First-principles data

* lithium tetrachlorogallate (P21/c): DFT-r2SCAN magnetization M 0.00 Bohr magnetons per atom
* intermetallic Y5Ru (C2/m): DFT-r2SCAN largest atomic magnetic moment 0.53 Bohr magnetons, magnetization 0.00 T, modulus of the electron spin polarization P(EF) 0.00 %, energy of the lowest non-ferromagnetic order relative to the ferromagnetic state -17 meV per magnetic atom
* BaCoTeO6 (P312): Boltzmann equation in r2SCAN coherence fraction κC/(κP + κC) at 300 K from r2SCAN BTE calculations 13.11 %, mean fractional phonon linewidth at T = 300 K from r²SCAN Boltzmann transport calculations 5.14 %
* lutetium arsenate (I41/amd): DFT-r2SCAN V/N 12.6 A^3/atom [expt.: volume 12.53 Å³/atom (diffraction)]
* BiSc5Se4 (Immm): r2SCAN+rVV10 ρ 5.79 g cm⁻³, formation energy with respect to competing phases 60 meV atom⁻¹, crystal binding energy relative to isolated atoms 5.03 eV/atom, total DOS at the Fermi energy 0.57 per eV per atom
* CdGaSbS (Pmn21), temperature: 600, bands: hse06, carriers: holes, doping: 19: phonons at Γ and the response to a field (r2SCAN+rVV10) static permittivity entered in the AMSET transport calculation 12.4, effective PO phonon energy ħω_PO 32 meV
* HfSBr (Pmmn): r2SCAN+rVV10 magnetization M 0.00 Bohr magnetons per atom
* Fe14O15 (iron oxide) (P-1): r2SCAN+U (remark: without scattering by spins) κph,a (300 K, r2SCAN+U BTE) 5.56 W/(m K), lattice thermal conductivity along the b axis at 300 K (BTE, r2SCAN+U) 5.86 W/(m K), κph ∥ c (300 K, BTE, r2SCAN with Hubbard U) 5.67 W/(m K), largest principal value of the r2SCAN+U BTE lattice thermal conductivity tensor at 300 K 6.06 W/(m K), average κL at 300 K without isotope scattering (r2SCAN+U, phonon BTE) 5.70 W/(m K)
* MgAg2In (Fm-3m), (210) surface: DFT-r2SCAN WF 4.10 eV
* SbAsTe3 (C2/m), (100) surface: r2SCAN+rVV10 ionization potential (IP) 5.02 eV
* Dy3Cu3Sb4 (dysprosium copper antimonide) (I-43d): DFT-r2SCAN (remark: 4f moments left out) magnetization M 0.00 Bohr magnetons per atom
* intermetallic SrMgIn3 (I-4m2): DFT-r2SCAN intraband plasma energy at the r2SCAN level 4.27 eV, 300 K resistivity of 8-nm-wide square nanowires calculated with the r²SCAN functional 36.6 μΩ-cm, phonon contribution to the resistivity at 77 K (Ziman formula, r2SCAN meta-GGA) 4.02 μΩ-cm, Drude mean free time of electrons at 300 K from the r2SCAN functional 14.1 fs, temperature coefficient of resistivity (TCR) due to electron-phonon scattering at 300 K, calculated with r2SCAN 0.345 % per K, ratio of the largest to the smallest principal resistivity calculated with r2SCAN 2.17